{"formula": "Ba3Y4O9", "sg": "R3, No. 146", "xc": "DFT-r2SCAN", "m_e* [m₀]": 0.66}
{"formula": "InGaAl8As4P6", "sg": "Pm, No. 6", "case": "+1.5% biaxial strain in the (001) plane, other dimensions held", "xc": "GLLB-SC", "remark": "doubtful", "m_e* [m₀]": 0.35}
{"formula": "C10H6O6", "sg": "C2/c, No. 15", "case": "at 4.5 GPa", "xc": "rVV10", "m_e* [m₀]": 2.22}
{"formula": "NaLi2LuP2", "sg": "P-3m1, No. 164", "xc": "TASK", "m_e* [m₀]": 0.45}
{"formula": "SnHgS2", "sg": "P3m1, No. 156", "case": "at 2 GPa", "xc": "DFT-PBEsol", "remark": "doubtful: the gap is so narrow that the bands may be inverted", "m_e* [m₀]": 0.32}
{"formula": "CdClI", "sg": "C2/m, No. 12", "xc": "vdW-DF2", "m_e* [m₀]": 0.27}
{"formula": "Tl2CdTiS4", "sg": "I-42m", "xc": "DFT-r2SCAN", "m_e* [m₀]": 0.34}
{"formula": "Pb2AlNbO6", "sg": "Fm-3m, No. 225", "case": "+2.4% uniaxial strain along [110], other dimensions held", "xc": "optB88-vdW", "remark": "doubtful", "m_e* [m₀]": 0.59}
{"formula": "K2MnS2", "sg": "Ibam", "xc": "DFT-PBEsol", "m_e* [m₀]": 3.90}
{"formula": "SrCaTi4O10", "sg": "P1, No. 1", "case": "-3% biaxial strain in the (100) plane, other dimensions held", "xc": "DFT-PBEsol", "m_e* [m₀]": 1.13}
{"formula": "Sr2BiSbO6", "sg": "R-3, No. 148", "xc": "DFT-HSE06", "m_e* [m₀]": 0.44}
{"formula": "hexagonal diamond Si", "xc": "DFT-PBEsol", "m_e* [m₀]": 0.27, "expt.": "Si (Fd-3m): electron mass = 0.26 mₑ (a conductivity mass)"}
{"formula": "CaIrO3-type Al2O3", "sg": "Cmcm, No. 63", "case": "at 3 GPa", "xc": "DFT-PBEsol", "m_e* [m₀]": 0.36}
{"formula": "Pb4GeTe5", "sg": "I4, No. 79", "xc": "optB88-vdW", "m_e* [m₀]": 0.27}
{"formula": "K4Cu2AsSb", "sg": "Amm2, No. 38", "case": "-3% uniaxial strain along [100], other dimensions held", "xc": "DFT (LDA)", "m_e* [m₀]": 0.26}
{"formula": "C10H14MgN4O8", "sg": "P-1, No. 2", "xc": "r²SCAN+rVV10", "remark": "doubtful", "m_e* [m₀]": 2.97}
{"formula": "GaAl4As2Sb3", "sg": "I-4m2, No. 119", "case": "-1.5% biaxial strain in the (001) plane", "xc": "AK13", "m_e* [m₀]": 0.27}
{"formula": "Mg2Ta2O7", "sg": "C2/m, No. 12", "xc": "DFT-HSE06", "m_e* [m₀]": 1.71}
{"formula": "CuSiO3", "sg": "Pmma", "case": "-1.6% biaxial strain in the (001) plane", "xc": "r²SCAN+D3(BJ)", "remark": "not the ground state; doubtful", "m_e* [m₀]": 2.22}
{"formula": "HfZr2S3Se3", "sg": "R3, No. 146", "xc": "rev-vdW-DF2", "m_e* [m₀]": 0.54}
{"formula": "PtS2", "sg": "P6_3mc, No. 186", "xc": "rev-vdW-DF2", "m_e* [m₀]": 0.29}
{"formula": "delafossite LaCuO2", "sg": "R-3m", "case": "+1.5% biaxial strain in the (11-20) plane", "xc": "vdW-DF", "m_e* [m₀]": 0.79}
{"formula": "PbZn5Te6", "sg": "P3m1, No. 156", "xc": "DFT-r2SCAN", "m_e* [m₀]": 0.68}
{"formula": "Cs2Mg2KTlTe4", "sg": "Cm, No. 8", "case": "+1.5% shear strain between [100] and [010]", "xc": "DFT-HSE06", "m_e* [m₀]": 0.42}
{"formula": "LaZrNO2", "sg": "Pmma, No. 51", "xc": "LAK", "m_e* [m₀]": 0.58}
{"formula": "Hf2RuPdP2", "sg": "Ama2", "xc": "DFT-r2SCAN", "remark": "doubtful: two programs disagree under PBEsol", "m_e* [m₀]": 0.40}
{"formula": "C5FeO5", "sg": "C2/c, No. 15", "xc": "mBEEF", "m_e* [m₀]": 3.73}
{"formula": "AgNCO", "sg": "P2_1/m, No. 11", "case": "at 4.5 GPa", "xc": "HSE06+D3", "m_e* [m₀]": 1.62}
{"formula": "CsScS2", "sg": "P6_3/mmc, No. 194", "case": "at 1.5 GPa", "xc": "DFT-PBEsol", "m_e* [m₀]": 0.50}
{"formula": "Ti2Pt2InSb", "sg": "I-42d", "xc": "AK13", "remark": "doubtful", "m_e* [m₀]": 0.73}
{"formula": "C10H24Cu2N4O8", "sg": "P-1, No. 2", "case": "at 2 GPa", "xc": "r²SCAN+D3(BJ)", "remark": "not the ground state; doubtful: two programs disagree under rVV10", "m_e* [m₀]": 4.75}
{"formula": "Ba3SrO4", "sg": "Cmmm, No. 65", "xc": "MGGAC", "remark": "doubtful", "m_e* [m₀]": 0.52}